{"formula": "Sn2ZrSSe5", "sg": "P3m1, trigonal", "xc": "optB86b-vdW", "remark": "doubtful", "directional harmonic mean hole mass ⟨1/mh*⟩⁻¹ [m_e]": 0.674}
{"formula": "Lu3ScSb4", "sg": "Pm-3m, cubic", "case": "+3% uniaxial deformation along [111]", "xc": "r2SCAN+rVV10", "volume per atom [Å^3/atom]": 27.4}
{"formula": "B8 aluminum phosphide", "case": "ε_biax = -2.25% in the (11-20) plane", "xc": "PET-OMAD-S (machine-learned potential)", "energy relative to the unstrained structure [meV atom⁻¹]": 9.264, "average in-plane stress (tensile positive) [GPa]": -4.388}
{"formula": "MgSiCl6", "sg": "R-3, rhombohedral", "xc": "GW (G0W0 from r2SCAN)", "theoretical Eg (direct) [eV]": 5.883}
{"formula": "CdPt2Al", "sg": "P4/mmm", "xc": "rSCAN", "electronic DOS in a window of about ±0.2 eV centered on the Fermi energy [states/eV per atom]": 0.299, "average Fermi velocity [10⁵ m/s]": 8.071}
{"formula": "B7As3Sb4", "sg": "R3, rhombohedral", "xc": "PET-MAD-S 1.6 (machine-learned potential)", "C44 [GPa]": 88.91, "Poisson's ratio (Voigt–Reuss–Hill average)": 0.171, "empirically predicted hardness HV [GPa]": 14.82, "polycrystalline longitudinal sound velocity [km s⁻¹]": 6.518, "transverse acoustic velocity vT in polycrystalline form [km s⁻¹]": 4.107, "elastic Debye temperature θD [K]": 533.5}
{"formula": "PbHgZnSe3", "sg": "P3m1, trigonal", "xc": "HSE06", "ΔHf [eV atom⁻¹]": -0.47}
{"formula": "C7H8S", "sg": "P21", "case": "at 6 GPa", "xc": "LDA", "remark": "doubtful", "conduction-band effective mass [m_e]": 1.68}
{"formula": "Nb2Pt5Al", "sg": "Pmmm, orthorhombic", "xc": "GGA-PBEsol", "electronic DOS in a window of about ±0.2 eV centered on the Fermi energy [states/eV per atom]": 0.991}
{"formula": "ordered Cd0.75Hg0.25Se", "sg": "Pmm2, orthorhombic", "xc": "GGA-PBEsol", "ΔHf [eV atom⁻¹]": -0.48}
{"formula": "Pt2ZnPb2", "sg": "P-3m1, trigonal", "xc": "r²SCAN", "ΔHf [eV atom⁻¹]": -0.29}
{"formula": "Cs2YScTe4", "sg": "P-3m1", "xc": "HSE06", "theoretical Eg (direct) [eV]": 2.463, "G_VRH [GPa]": 17.25, "VRH-averaged elastic modulus E [GPa]": 43.25, "C11 [GPa]": 49.97, "C12 [GPa]": 18.18, "C13 [GPa]": 17.68}
{"formula": "NiIn5", "sg": "Pmma, orthorhombic", "xc": "GGA-PBEsol", "electronic DOS in a window of about ±0.4 eV centered on the Fermi energy [states/eV per atom]": 0.416}
{"formula": "Rb2PdH6", "sg": "Fm-3m, cubic", "xc": "LDA", "theoretical VBM–CBM gap [eV]": 3.16}
{"formula": "Mg3TeSe2", "sg": "Immm", "case": "-2% biaxial strain in the (010) plane", "xc": "GLLB-SC", "directional harmonic mean hole mass ⟨1/mh*⟩⁻¹ [m_e]": 0.470}
{"formula": "K5AuAs2", "sg": "R-3m", "xc": "MACE-MPA-0 (machine-learned potential)", "B0 [GPa]": 18}
{"formula": "HfPd", "sg": "P4/nmm, tetragonal", "case": "ε_biax = -3% in the (110) plane", "xc": "HSE06", "electronic DOS in a window of about ±0.2 eV centered on the Fermi energy [states/eV per atom]": 0.523, "average Fermi velocity [10⁵ m/s]": 3.522, "energy relative to the unstrained structure [meV atom⁻¹]": 30.04, "average in-plane stress (tensile positive) [GPa]": -9.594}
{"formula": "Ca3Mg", "sg": "Cmcm, orthorhombic", "case": "-0.75% uniaxial deformation along [001]", "xc": "PET-OMat-S (machine-learned potential)", "energy relative to the unstrained structure [meV atom⁻¹]": 0.099, "axial stress under uniaxial loading (tensile positive) [GPa]": -0.116}
{"formula": "BaGe3O4", "sg": "P-62c", "xc": "B3LYP", "theoretical Eg (direct) [eV]": 3.648}
{"formula": "stannite Cu2HgSiTe4", "case": "-1% uniaxial deformation along [100]", "xc": "PBEsol+D3(BJ)", "theoretical VBM–CBM gap [eV]": 0.00}
{"formula": "6H-zinc sulfide", "case": "ε_biax = -1% in the (10-10) plane", "xc": "HSE06", "volume per atom [Å^3/atom]": 19.7, "experiment": "unstrained ZnS (4-layer polytype, P63mc): volume 19.81 Å³/atom (diffraction)"}
{"formula": "FeS2I", "sg": "C2/m, monoclinic", "xc": "GGA-PBEsol", "a-axis length [Å]": 6.013, "unit-cell edge length b [Å]": 3.477, "lattice parameter c [Å]": 7.695, "ρ_calc [g/cm3]": 5.287, "mean nearest-neighbor separation [Å]": 2.362, "lattice angle β of the conventional cell [degrees]": 105.5}
{"formula": "MgPb3S2Se2", "sg": "R3m, rhombohedral", "xc": "PET-MAD-S 1.6 (machine-learned potential)", "G_VRH [GPa]": 26.62, "VRH-averaged elastic modulus E [GPa]": 68.88, "C11 [GPa]": 83.21, "C12 [GPa]": 37.31, "C13 [GPa]": 43.11, "C33 [GPa]": 88.20}
{"formula": "cubic perovskite cesium lead chloride", "xc": "GGA-PBEsol", "B0 [GPa]": 25, "experiment": "bulk modulus 20.5 GPa (cubic perovskite, single crystal, 323 K, adiabatic, Hill average from single-crystal elastic constants, ultrasonic pulse)"}